r²SCAN predicts that tetragonal ScAu₂ [I4/mmm, #139] has a formation energy per atom of -0.87 eV/atom. Measurements on ScAu2 (I4/mmm) find a formation enthalpy of -0.8644 eV/atom (high-temperature direct synthesis calorimetry).